We ran RPBE on MnPd<sub>3</sub> (Pm-3m, no. 221) and found that its magnetic moment is 1.1 μB per atom.
We ran DFT (PBE) on Fe<sub>4</sub>N (Pm-3m, no. 221) (-0.5% [001] uniaxial strain) and found that its magnetic moment is 2.0 μB per atom. As measured, unstrained Fe4N (Pm-3m) has a saturation moment per atom of 1.78 μB.
We ran DFT-LDA on CoCrFeSi (F-43m, no. 216) (at p = 20 GPa) and found that its magnetic moment is 0.4 μB per atom. In the lab, CoCrFeSi (alloy, Fm-3m) at ambient pressure shows a saturation moment per atom of 0.705 μB (saturation magnetization).
We ran r2SCAN meta-GGA on Bi$_{2}$FeAlO$_{6}$ (Fm-3m, No. 225) (remark: doubtful) and found that its magnetic moment is 0.1 μB per atom.
When O<sub>6</sub>PbRu<sub>2</sub>Sn (P4/mmm, no. 123) is calculated with HSEsol (remark: doubtful), the magnetic moment is 0.4 μB per atom.
We ran revPBE on CoCuAl2 (P4/mmm) and found that its magnetic moment is 0.1 μB per atom.
When cubic Br<sub>6</sub>K<sub>2</sub>Os is calculated with r2SCAN meta-GGA, the magnetic moment is 0.2 μB per atom.
When CoNi<sub>2</sub>O<sub>6</sub>W (R3, no. 146) is calculated with HSE03, the magnetic moment is 0.3 μB per atom.
When BiFe$_{2}$AlO$_{6}$ (R3, No. 146) is calculated with DFT-LDA, the magnetic moment is 0.0 μB per atom.
We ran DFT (PBE) on CoRu<sub>7</sub> (Pmmm, no. 47) ((001) biaxial strain, ε = +2.4%) and found that its magnetic moment is 0.2 μB per atom.
We ran HSE06 hybrid DFT on a sheet of Zr2WVSe8 and found that its magnetic moment is 0.1 μB per atom.
We ran DFT (PBE) on CoPd (P-6m2, no. 187) and found that its magnetic moment is 1.1 μB per atom. Experimentally, CoPd (alloy, Fm-3m) has a saturation moment per atom of 1.165 μB (magnetic induction).
When BiGe<sub>2</sub>V (R3m, no. 160) is calculated with DFT-LDA, the magnetic moment is 0.3 μB per atom.
When K2SrNiN6O12 (Fm-3) (at 4.5 GPa) is calculated with AM05, the magnetic moment is 0.1 μB per atom.
When CeOTe (P3m1, no. 156) is calculated with DFT (PBE), the magnetic moment is 0.0 μB per atom.
We ran DFT (PBEsol) on MnNi<sub>9</sub>Pt<sub>2</sub> (P-3m1, no. 164) and found that its magnetic moment is 0.8 μB per atom.
When Co<sub>4</sub>GeNi (P-6m2, no. 187) is calculated with DFT (PBEsol), the magnetic moment is 0.9 μB per atom.
When a sheet of Se<sub>2</sub>Te<sub>2</sub>VZr (+0.8% in-plane biaxial strain) is calculated with PW91, the magnetic moment is 0.2 μB per atom.
When Co<sub>3</sub>Ru (P-6m2, no. 187) is calculated with WC, the magnetic moment is 1.1 μB per atom.
We ran DFT (PBE) on FePd6Au (P4/mmm) and found that its magnetic moment is 0.6 μB per atom.
When AgRu (Cmmm, no. 65) (at p = 3 GPa) is calculated with AM05 (remark: doubtful), the magnetic moment is 0.0 μB per atom.
We ran DFT (PBEsol) on Ba2MnVO6 (Pmm2) (-1.5% biaxial strain in the (001) plane) and found that its magnetic moment is 0.3 μB per atom.
We ran r2SCAN meta-GGA on Ba<sub>3</sub>CrO<sub>6</sub>Zn (R-3c, no. 167) and found that its magnetic moment is 0.0 μB per atom.
We ran DFT (PBE) on O<sub>3</sub>V<sub>2</sub> (Pnma, no. 62) and found that its magnetic moment is 0.6 μB per atom.